DFT results

BaCO3 in Pmmn | HSE06 (remark: without LO-TO splitting) | highest optical phonon frequency at Γ 1495 1/cm; vs observed: BaCO3 (Pnma): highest zone-centre phonon = 1520 cm⁻¹ (unpolarised Raman)